First-principles data

DFT (r2SCAN) predicts that HfTi₃Bi (space group C2/m) has a log-log slope of magnetic moment versus volume of 3.79 and a hydrostatic bulk modulus of 97.6 GPa. DFT (r2SCAN) gives Ni₆CuZn (space group P6̄m2) a log-log slope of magnetic moment versus volume of 0.98 and a hydrostatic bulk modulus of 197 GPa. DFT (r2SCAN) gives Zr₄Fe₃Al₁₆ (space group P4/mmm) a log-log slope of magnetic moment versus volume of 8.28 and a hydrostatic bulk modulus of 107 GPa. r2SCAN+U gives SrV₃(BO₃)₄ (space group P1) a log-log slope of magnetic moment versus volume of 0.37 and a hydrostatic bulk modulus of 152 GPa. DFT (r2SCAN) gives Ce₂IrIn₈ (space group P4/mmm) a log-log slope of magnetic moment versus volume of 0.59 and a hydrostatic bulk modulus of 68.6 GPa. In experiments on it, the bulk modulus is 69.4 GPa (tetragonal Ho2CoGa8 type, powder, 295 K, high-pressure x-ray diffraction). DFT (r2SCAN) predicts that MnV₃Se₈ (space group P6₃mc) has a log-log slope of magnetic moment versus volume of 1.07 and a hydrostatic bulk modulus of 42.6 GPa. DFT (r2SCAN) gives Nb6FeAl (space group Pm-3) a log-log slope of magnetic moment versus volume of 1.87 and a hydrostatic bulk modulus of 169 GPa. DFT (r2SCAN) gives Ni₅Cu₂Al (space group I4/mmm) a log-log slope of magnetic moment versus volume of 1.87 and a hydrostatic bulk modulus of 195 GPa. DFT (r2SCAN) predicts that La₂Co₂Ge₂C (space group C2/m) has a log-log slope of magnetic moment versus volume of 2.90 and a hydrostatic bulk modulus of 87.2 GPa. r2SCAN+rVV10 gives NbVS4 (space group Cmm2) a log-log slope of magnetic moment versus volume of 0.60 and a hydrostatic bulk modulus of 34.3 GPa. DFT (r2SCAN) gives Ni₅SbP (space group P4/mmm) a log-log slope of magnetic moment versus volume of 7.77 and a hydrostatic bulk modulus of 193 GPa. r2SCAN+rVV10 gives Ni₂ZrTe₃ (space group P2₁/m) a log-log slope of magnetic moment versus volume of 4.46 and a hydrostatic bulk modulus of 28.2 GPa. DFT (r2SCAN) gives Y6CoIr (space group Pmc21) a log-log slope of magnetic moment versus volume of 3.91 and a hydrostatic bulk modulus of 53.6 GPa. DFT (r2SCAN) gives Hf₂ZrPd₃ (space group Cmmm) a log-log slope of magnetic moment versus volume of 3.24 and a hydrostatic bulk modulus of 147 GPa. DFT (r2SCAN) predicts that PtGaO₄ (space group I4₁md) has a log-log slope of magnetic moment versus volume of 0.11 and a hydrostatic bulk modulus of 232 GPa. DFT (r2SCAN) gives La₃ZnSi₂ (space group Pnma) a log-log slope of magnetic moment versus volume of 1.98 and a hydrostatic bulk modulus of 50.1 GPa. DFT (r2SCAN) gives Co₅CuGa₄ (space group P4/mmm) a log-log slope of magnetic moment versus volume of 1.40 and a hydrostatic bulk modulus of 172 GPa. DFT (r2SCAN) gives Ba₅Sr₆ (space group Immm) a log-log slope of magnetic moment versus volume of -0.04 and a hydrostatic bulk modulus of 9.4 GPa. DFT (r2SCAN) gives CaY (space group R-3m) a log-log slope of magnetic moment versus volume of -0.38 and a hydrostatic bulk modulus of 27.8 GPa. DFT (r2SCAN) gives CrNiPd₂ (space group P4/mmm) a log-log slope of magnetic moment versus volume of 1.03 and a hydrostatic bulk modulus of 163 GPa. DFT (r2SCAN) predicts that MnZr2Se4 (space group C2/m) has a log-log slope of magnetic moment versus volume of 0.71 and a hydrostatic bulk modulus of 62.9 GPa. DFT (r2SCAN) gives FeCo₃ (space group P6₃/mmc) a log-log slope of magnetic moment versus volume of 0.72 and a hydrostatic bulk modulus of 174 GPa. DFT (r2SCAN) predicts that Mn₅Ir (space group Cmmm) has a log-log slope of magnetic moment versus volume of 0.79 and a hydrostatic bulk modulus of 106 GPa. DFT (r2SCAN) predicts that La₂Ni₃PtGe₄ (space group P4̄m2) has a log-log slope of magnetic moment versus volume of 1.35 and a hydrostatic bulk modulus of 124 GPa.